Computed values

1. orthorhombic Ag3PS4 (space group Pmn2_1), Sn incorporated on the Ag sublattice (site 1 of 2), 1 out of 12: r2SCAN meta-GGA a 7.977 Å, b-axis length 6.711 Å, c-axis lattice parameter 6.515 Å, average distance from the impurity site to the 4 nearest atoms 2.751 Å, per-atom volume change ΔV/V0 1.453 %
2. CaMg2S3 (space group P-3m1), neutral Ca vacancy, 24-atom cell: GGA-PBEsol (remark: doubtful: the moment doesn't fit the electron count, so bands are partly filled on this k-mesh) net spin magnetization integrated over the cell 1.288 Bohr magnetons, highest spin magnetic moment among all atomic sites 0.130 Bohr magnetons
3. tetragonal Ga4Ge2SeS (space group I-4): HSE06 hybrid DFT mh* (harmonic average over directions) 0.264 mₑ, ΔE_mix vs. I-42d Ga2GeS and I-42d Ga2GeSe 2.905 meV per atom
4. orthorhombic magnesium vanadium oxide (MgVO3) (space group Cmcm), (010) surface plane, d_slab = 20.3 Å: r2SCAN+rVV10 magnetic moment per atom 0.2 Bohr magnetons per atom
5. hexagonal intermetallic SrAu4Zn6 (space group P-6m2), Cd incorporated on the Au sublattice (9-fold site), 8.33% Cd-doped: r2SCAN meta-GGA (remark: doubtful: the k-mesh, or the interpolation on it, may be too coarse) a 7.375 Å, c-axis lattice parameter 4.284 Å
6. orthorhombic Y6AsPSb4 (space group Cmmm): r2SCAN meta-GGA isotropic aggregate VS 2.833 km/s, θD from elastic constants 308.2 K
7. trigonal Cs3ClBr2 (space group P-3m1), neutral Cs-site vacancy (next to 3 Br and 3 Cl), supercell size: 24 atoms: GGA-PBEsol net spin magnetization integrated over the cell 0.993 Bohr magnetons, highest spin magnetic moment among all atomic sites 0.162 Bohr magnetons
8. hexagonal intermetallic Y8Ru (space group P-62m), neutral Y-site vacancy (14-fold site), supercell size: 27 atoms: vdW-DF-cx mean density of states in a window of roughly ±0.4 eV centred on EF 1.339 states/eV per atom
9. CsCl-type VRu, Mn incorporated on the vanadium sublattice, 25% Mn-doped: HSE06 hybrid DFT spin polarization near the Fermi level 70.64 %, net spin magnetization integrated over the cell 6.248 Bohr magnetons, highest spin magnetic moment among all atomic sites 4.029 Bohr magnetons
10. orthorhombic Ga8P3As3Sb2 (space group Amm2): HSE12 calculated largest energy gap near the Fermi level 1.351 eV, calculated electronic gap between occupied and empty levels 1.351 eV
11. tetragonal manganese iron boride (Mn2FeB2) (space group P4/mbm), (101) surface plane, d_slab = 9.0 Å: MACE-MPA-0 (machine-learned potential) specific surface energy 3.2 J/m2
12. rhombohedral hafnium zirconium niobium nitride (Hf3Zr3NbN8) (space group R-3m), neutral Zr-site vacancy, supercell size: 30 atoms: GGA-PBEsol mean density of states in a window of roughly ±0.4 eV centred on EF 0.219 states/eV per atom
13. rhombohedral Ga4BAs4Sb (space group R3m): GGA-PBEsol ΔHf -0.1 eV/atom
14. orthorhombic TiGeTe4 (space group Cmc2_1), 2D slab, 2L: rVV10 effective mass of electrons 0.42 mₑ
15. ZrCuSiAs-type LaZnAsO: r2SCAN meta-GGA calculated largest energy gap near the Fermi level 0.875 eV, calculated electronic gap between occupied and empty levels 0.875 eV; vs measured: band gap = 1.5 eV (tetragonal ZrCuSiAs-type, quoted from earlier work)
16. In6Se7S (space group C2/m), close pair: r2SCAN+D3(BJ) mean density of states in a window of roughly ±0.4 eV centred on EF 0.169 states/eV per atom, pair association energy (negative favors association) -0.005 eV
17. monoclinic intermetallic TaW2Mo4 (010) (space group Cm), d_slab = 4.7 Å: HSE12s (remark: doubtful: it includes the strain energy of another functional's geometry) specific surface energy 4.0 J/m2
18. trigonal tin germanide (Sn5Ge7) (space group P3), P incorporated on the Ge sublattice (next to 1 Ge and 3 Sn), 1 out of 21: r2SCAN meta-GGA mean density of states in a window of roughly ±0.4 eV centred on EF 0.184 states/eV per atom
19. tetragonal Zr2Ni2GeSb (space group I-42d): SevenNet-l3i5 (machine-learned potential) (remark: without LO-TO splitting) highest phonon wavenumber at q = 0 (without LO–TO splitting) 244 cm^-1
20. tetragonal intermetallic ZrPdIn5 (space group P4/mmm): PET-MAD-S 1.6 (machine-learned potential) ΔHf -0.4 eV/atom
21. Ta2VSi2 (space group P4/mbm): PET-OMat-S (machine-learned potential) G_VRH 117.8 GPa, E_Hill 295.5 GPa, elastic stiffness constant C11 329.1 GPa, elastic stiffness constant C12 126.7 GPa, elastic stiffness constant C13 144.2 GPa, elastic stiffness constant C33 311.5 GPa
22. tetragonal iron cobalt silicide (Fe4CoSi) (space group P4/mmm): HISS magnetic moment per atom 2.1 Bohr magnetons per atom
23. BaGa4O7 (space group P63/m): HSE06 hybrid DFT G_VRH 70.52 GPa, E_Hill 182.7 GPa, elastic stiffness constant C11 249.9 GPa, elastic stiffness constant C12 120.0 GPa, elastic stiffness constant C13 81.30 GPa, elastic stiffness constant C33 274.6 GPa
24. orthorhombic intermetallic NbCoAl (space group Amm2), neutral Nb-site vacancy (next to 7 Al, 5 Co and 4 Nb), 36-atom host supercell, chemical potentials taken from the elemental phases: MACE-MPA-0 (machine-learned potential) defect formation energy 3.3 eV
25. orthorhombic Cu4SiGe (space group Imma): GGA-PBEsol mean atomic volume 13 A^3/atom
26. rhombohedral In2Al5P2As5 (space group R3m): GGA-PBEsol ΔHf -0.4 eV/atom
27. rhombohedral cobalt titanium tin oxide (Co2TiSnO6) (space group R3): r2SCAN meta-GGA crystallographic density Dx 5.847 g cm⁻³, average nearest-neighbor distance ⟨dNN⟩ 1.973 Å, a 5.185 Å, c-axis lattice parameter 13.92 Å, average distance from Ti to its 6 nearest neighbors 1.996 Å, average distance from Sn to its 6 nearest neighbors 2.083 Å
28. cubic intermetallic YScInAl (space group F-43m): GGA-PBEsol mean density of states in a window of roughly ±0.4 eV centred on EF 0.557 states/eV per atom
29. Ca3Tl4Al2 (space group C2/m): MACE-MPA-0 (machine-learned potential) ΔHf -0.2 eV/atom
30. triclinic Ge2SbSe3 (space group P-1): r2SCAN meta-GGA mean density of states in a window of roughly ±0.4 eV centred on EF 0.200 states/eV per atom
31. orthorhombic potassium copper niobium selenide (K2CuNbSe4) (space group Fddd), (010) surface plane, d_slab = 10.0 Å: GGA-PBEsol calculated energy band gap 0.9 eV
32. intermetallic CoPt3, (111) slab, t ≈ 11 Å, outermost Co atoms replaced with Zn: DFT-LDA mean density of states in a window of roughly ±0.2 eV centred on EF 1.355 states/eV per atom, spin polarization near the Fermi level -32.43 %, highest spin magnetic moment among all atomic sites 1.847 Bohr magnetons